Simulation summary

1. Mn3CP (space group Cmcm): DFT-PBEsol net moment 1.1 μB per atom
2. MgZnSe2 (space group R3m), +0.8% biaxial strain in the (10-10) plane: DFT (r2SCAN) calculated smallest direct gap 2.163 eV
3. Ca2CdO3 (space group P-3m1): hybrid DFT (HSE06) calculated band gap 3.9 eV
4. CO2 (carbon dioxide) (space group Fm-3m), at 4 GPa: DFT (LDA) volume 7 Å³ per atom [experimental value: CO2 (Pa-3) at ambient pressure: volume = 14.82 Å³/atom (150 K, diffraction)]
5. Cr2Ru5Rh5 (space group Pmmm): MS2 density of states within about 0.4 eV of the Fermi level 1.093 states/eV per atom
6. CrIr2 (space group C2/m): DFT-PBEsol volume 13 Å³ per atom
7. AuIn2 (space group Fm-3m), +3% biaxial strain in the (110) plane, other dimensions held: DFT (r2SCAN) density of states within about 0.2 eV of the Fermi level 0.348 states/eV per atom, mean Fermi velocity 11.75 10⁵ m/s, mean in-plane stress, positive in tension 3.746 GPa
8. Ca2NiAu3Ga4 (space group P-4m2): DFT-PBEsol volume 19 Å³ per atom
9. Cu4Mg2SiGeS8 (space group Amm2): SevenNet-l3i5 (machine-learned potential) volume 19 Å³ per atom
10. BaIrPtO6 (space group P312), +0.5% biaxial strain in the (0001) plane: r²SCAN+SOC largest spin moment on one atom 1.166 μB, largest orbital moment on one atom, in size 0.031 μB
11. Ru3IrGa4 (space group R-3m): optB86b-vdW density of states within about 0.2 eV of the Fermi level 0.709 states/eV per atom
12. C6Cl4O2 (space group P21/c), at 3 GPa: r²SCAN+D3(BJ) longest distance from C to its first shell of neighbours 1.478 Å, change in volume -13.33 %
13. Ca2CoBiO6 (space group C2/m): DFT (LDA) volume 12 Å³ per atom
14. La2FeIr4Ga3 (space group P-4m2): DFT (r2SCAN) (remark: not the ground state) net moment 0.4 μB per atom
15. Ba4MgCr5O15 (space group P2/m): PBE+U calculated gap between filled and empty bands at the mesh's k-points, which can be wider than the band gap (0 if under 0.1 eV) 0.00 eV
16. MgCoGaO4 (space group Imma): MACE-MPA-0 (machine-learned potential) shear modulus (Hill average) 72.79 GPa, Young's modulus (Hill average) 182.8 GPa, Poisson's ratio (Hill average) 0.256, longitudinal speed of sound in a polycrystal 6.611 km/s, transverse speed of sound in a polycrystal 3.787 km/s, elastic Debye temperature 578.7 K
17. Mg4CrSTe4 (space group I-4): rVV10+SOC density of states within about 0.2 eV of the Fermi level 0.260 states/eV per atom, largest spin moment on one atom 3.648 μB, largest orbital moment on one atom, in size 0.016 μB
18. SrIr2P2 (space group I4/mmm), +3% uniaxial strain along [110]: DFT-PBEsol density of states within about 0.2 eV of the Fermi level 0.408 states/eV per atom, energy relative to the unstrained cell 13.05 meV/atom, uniaxial stress, positive in tension 7.274 GPa
19. h-BN (space group P63/mmc), -1.2% uniaxial strain along [1-100]: GW (G₀W₀@PBE) calculated band gap 5.1 eV [experimental value: unstrained BN (hexagonal, P63/mmc): band gap = 5.8 eV (direct)]
20. Zr4NiPt3Ge4 (space group Pm), +3% uniaxial strain along [010]: DFT (LDA) density of states within about 0.4 eV of the Fermi level 0.387 states/eV per atom
21. TiCr2MnO8 (space group Cm): N12 largest spin moment on one atom 2.615 μB
22. Zr2Ta2C3 (space group C2/m): MACE-MPA-0 (machine-learned potential) shear modulus (Hill average) 128.4 GPa, Young's modulus (Hill average) 323.2 GPa, Poisson's ratio (Hill average) 0.259, longitudinal speed of sound in a polycrystal 6.212 km/s, transverse speed of sound in a polycrystal 3.543 km/s, elastic Debye temperature 492.8 K
23. Ti8P2Sb5As (space group Fmm2): hybrid DFT (HSE06) calculated band gap 0.0 eV
24. Sc2S2Se (space group R-3m): rev-vdW-DF2 volume 22 Å³ per atom
25. Ge5Te6 (space group R-3m): rev-vdW-DF2 lattice constant a 4.110 Å, lattice constant c 61.69 Å, density 6.232 g/cm³, mean distance to the nearest neighbour 2.867 Å
26. Sr2Ti2O5 (space group P4/mmm): SevenNet-l3i5 (machine-learned potential) bulk modulus 116 GPa
27. KSrCO3F (space group P-6m2), -3% biaxial strain in the (0001) plane: WC energy relative to the unstrained cell 11.81 meV/atom, mean in-plane stress, positive in tension -4.285 GPa
28. La2RhPt3Ge4 (space group P-4m2): PET-OMAD-S (machine-learned potential) elastic constant C44 53.40 GPa, Poisson's ratio (Hill average) 0.383, longitudinal speed of sound in a polycrystal 4.014 km/s, transverse speed of sound in a polycrystal 1.748 km/s, elastic Debye temperature 221.1 K
29. In4AsSb3 (space group R3m): DFT (r2SCAN) density 5.570 g/cm³, mean distance to the nearest neighbour 2.763 Å, lattice constant a 4.560 Å, lattice constant c 44.67 Å, mean distance from the As site to its 4 nearest neighbours 2.720 Å
30. FeCo10Ni (space group Pmm2): PET-OMat-S (machine-learned potential) shear modulus (Hill average) 89.23 GPa, Young's modulus (Hill average) 210.1 GPa, Poisson's ratio (Hill average) 0.177, longitudinal speed of sound in a polycrystal 5.030 km/s, transverse speed of sound in a polycrystal 3.150 km/s, elastic Debye temperature 466.9 K
31. AgC2N3 (space group Cmcm), +2% uniaxial strain along [001]: DFT-PBEsol energy relative to the unstrained cell 1.236 meV/atom, uniaxial stress, positive in tension 1.506 GPa
32. Ti2MnPt2CuMg2 (space group P-4m2): MACE-MPA-0 (machine-learned potential) elastic constant C44 77.30 GPa, Poisson's ratio (Hill average) 0.348, longitudinal speed of sound in a polycrystal 4.476 km/s, transverse speed of sound in a polycrystal 2.163 km/s, elastic Debye temperature 291.7 K